Q: What does r2SCAN meta-GGA give for monoclinic Sr2InSbO6 (P21/c, no. 14)?
A: The total magnetic moment per atom is 0.00 μB/atom.

Task: estimate the r2SCAN meta-GGA result for orthorhombic CsBC5 (Amm2, no. 38).
Answer: total magnetic moment per atom 0.00 μB/atom

Q: What does r2SCAN meta-GGA give for orthorhombic GdF3 (Pmmn, no. 59) (remark: the magnetic order is undecided)?
A: The total magnetic moment per atom is 1.75 μB/atom.
Measurements on GdF3 (Pnma) find a saturation moment per atom of 1.75 μB (powder, 2 K, VSM magnetometry).

Q: What does r²SCAN+rVV10 give for rhombohedral CaPb2TeO6 (R-3, no. 148)?
A: The total magnetic moment per atom is 0.00 μB/atom.

Q: What does r2SCAN meta-GGA give for TiO2 (Cmmm)?
A: The total magnetic moment per atom is 0.00 μB/atom.

Q: What does DFT (PBE) give for hexagonal BaCO3 (P63mc, no. 186)?
A: The total magnetic moment per atom is 0.00 μB/atom.

Task: estimate the r2SCAN meta-GGA result for KTa3O5F6 (R32).
Answer: total magnetic moment per atom 0.00 μB/atom

Q: What does r²SCAN+rVV10 give for CsCaI3 (P63/mmc)?
A: The total magnetic moment per atom is 0.00 μB/atom.

Task: estimate the r2SCAN meta-GGA result for trigonal Nb5B8F2 (P-3m1, no. 164).
Answer: total magnetic moment per atom 0.00 μB/atom

Task: estimate the r2SCAN meta-GGA result for Y4MgCo6Ge6 (Im-3m) (remark: the magnetic order is undecided).
Answer: total magnetic moment per atom 0.00 μB/atom

Task: estimate the r2SCAN meta-GGA result for tetragonal Zr5Co3Ni (I4mm, no. 107) (remark: the magnetic order is undecided).
Answer: total magnetic moment per atom 0.30 μB/atom

Q: What does r2SCAN meta-GGA give for hexagonal LaThTaO6 (P-62c, no. 190)?
A: The total magnetic moment per atom is 0.00 μB/atom.